## fcc aluminum
vdW-DF3-opt2 results
lattice constant a: 4.033 Å
experiment: a = 4.049 Å (fcc, powder XRD)

## B1 hafnium monocarbide
r²SCAN results
lattice constant a: 4.641 Å
experiment: a = 4.64 Å

## alpha-zirconium
GGA-PBEsol results
lattice constant a: 3.184 Å
lattice constant c: 5.116 Å
experiment: a = 3.23, c = 5.13 Å (hexagonal)

## infinite-layer LaNiO<sub>2</sub>
optB88-vdW results
lattice constant a: 3.956 Å
lattice constant c: 3.371 Å
experiment: a = 3.958, c = 3.363 Å (infinite-layer tetragonal, 300 K, powder XRD)

## SnP2S6 (R3)
optB86b-vdW results
lattice constant a: 6.029 Å
lattice constant c: 19.346 Å
experiment: a = 5.999, c = 19.424 Å (layered rhombohedral R3, hexagonal setting)

## tetragonal LaAgSb<sub>2</sub> (P4/nmm, #129)
r²SCANh results
lattice constant a: 4.389 Å
lattice constant c: 11.112 Å
experiment: a = 4.391, c = 10.848 Å (tetragonal ZrCuSi2-type, powder XRD)

## CoP3 (Im-3)
r²SCAN+rVV10 results
lattice constant a: 7.675 Å
experiment: a = 7.707 Å

## Li2EuGeS4 (I-42m)
HSE06+D3 results
lattice constant a: 6.432 Å
lattice constant c: 7.545 Å
experiment: a = 6.545, c = 7.696 Å

## zinc-blende BP (F-43m)
vdW-DF2 results
lattice constant a: 4.607 Å
experiment: a = 4.537 Å (zinc blende)

## perovskite potassium magnesium trifluoride
revPBE+D3 results
lattice constant a: 4.047 Å
experiment: a = 3.989 Å (cubic perovskite)

## hcp Cd (P63/mmc)
SCAN results
lattice constant a: 2.935 Å
lattice constant c: 5.751 Å
experiment: a = 2.98 Å

## tetragonal tin tetrafluoride (I4/mmm, #139)
HSE06+D3 results
lattice constant a: 4.071 Å
lattice constant c: 7.949 Å
experiment: a = 4.05, c = 7.93 Å (diffraction)

## tetragonal dimolybdenum nitride (I4<sub>1</sub>/amd, #141)
GGA-PBEsol results
lattice constant a: 4.213 Å
lattice constant c: 7.956 Å
experiment: a = 4.21, c = 8.06 Å (tetragonal)

## wolframite indium tantalate
GGA-PBEsol results
lattice constant a: 4.837 Å
lattice constant b: 5.802 Å
lattice constant c: 5.161 Å
cell angle β: 91.27 degrees
experiment: a = 4.832 Å (powder XRD, on the paper's own axes)

## monoclinic K<sub>3</sub>CdB<sub>5</sub>O<sub>10</sub> (P2<sub>1</sub>/c, #14)
GGA-PBEsol results
remark: it relaxed far from the starting structure
lattice constant a: 7.565 Å
lattice constant b: 19.291 Å
lattice constant c: 8.434 Å
cell angle β: 118.52 degrees

## monoclinic BGSe (Pc, #7)
AM05 results
lattice constant a: 7.652 Å
lattice constant b: 6.573 Å
lattice constant c: 14.826 Å
cell angle β: 120.92 degrees
experiment: a = 7.625, b = 6.511, c = 14.702 Å (X-ray diffraction, on the paper's own axes)

## L12 FeNi3 (Pm-3m)
vdW-DF2 results
lattice constant a: 3.634 Å
experiment: a = 3.545 Å (AuCu3 I type (L1_2))

## orthorhombic cesium hydroxide (Cmc2<sub>1</sub>, #36)
r²SCAN0 results
lattice constant a: 4.306 Å
lattice constant b: 11.385 Å
lattice constant c: 4.486 Å

## FeB-type YPt (Pnma, #62)
vdW-DF2 results
lattice constant a: 7.324 Å
lattice constant b: 4.578 Å
lattice constant c: 5.742 Å

## pyrite-type manganese ditelluride
r²SCAN results
lattice constant a: 6.952 Å
experiment: a = 6.943 Å

## RuO2 (P42/mnm)
BLYP results
lattice constant a: 4.580 Å
lattice constant c: 3.151 Å
experiment: a = 4.51, c = 3.11 Å (tetragonal)

## monoclinic potassium metasilicate (P2<sub>1</sub>/c, #14)
r²SCANh results
lattice constant a: 6.255 Å
lattice constant b: 12.749 Å
lattice constant c: 15.705 Å
cell angle β: 107.29 degrees

## orthorhombic YGa (Cmcm, #63)
MS2 results
lattice constant a: 4.306 Å
lattice constant b: 10.857 Å
lattice constant c: 4.044 Å
experiment: a = 4.302, b = 10.86, c = 4.073 Å (diffraction, on the paper's own axes)

## CsTmCdTe3 (Cmcm)
optB86b-vdW results
lattice constant a: 4.446 Å
lattice constant b: 16.699 Å
lattice constant c: 11.660 Å
experiment: a = 4.457, b = 16.824, c = 11.696 Å (293 K, diffraction, on the paper's own axes)

## EuVO4 (I41/amd)
vdW-DF-cx results
lattice constant a: 7.254 Å
lattice constant c: 6.361 Å
experiment: a = 7.236, c = 6.366 Å (powder XRD at ambient conditions)

## Ba4Ag3Ge20 (Pm-3n)
LAK results
lattice constant a: 11.117 Å
experiment: a = 10.847 Å (clathrate type I, 298 K)

## tetragonal dicopper antimonide (P4/nmm, #129)
BEEF-vdW results
lattice constant a: 4.069 Å
lattice constant c: 6.226 Å
experiment: a = 3.99, c = 6.09 Å (Cu2Sb type)

## aluminate sodalite Ca<sub>4</sub>Al<sub>6</sub>WO<sub>16</sub> (I-43m, #217)
BLYP results
lattice constant a: 9.504 Å
experiment: a = 9.29 Å (diffraction)

## jeppeite (potassium hexatitanate) (C2/m, #12)
optB88-vdW results
lattice constant a: 15.632 Å
lattice constant b: 3.800 Å
lattice constant c: 9.184 Å
cell angle β: 99.74 degrees

## cubic Pd<sub>2</sub>TiIn (Fm-3m, #225)
PBE0 results
lattice constant a: 6.421 Å
experiment: a = 6.365 Å

## FeSi-type PtAl
GGA-PBE results
lattice constant a: 4.915 Å
experiment: a = 4.85 Å (cubic)

## monoclinic gallium(III) bromide (P2<sub>1</sub>/c, #14)
revTPSS results
remark: it relaxed far from the starting structure
lattice constant a: 10.064 Å
lattice constant b: 6.897 Å
lattice constant c: 12.991 Å
cell angle β: 109.00 degrees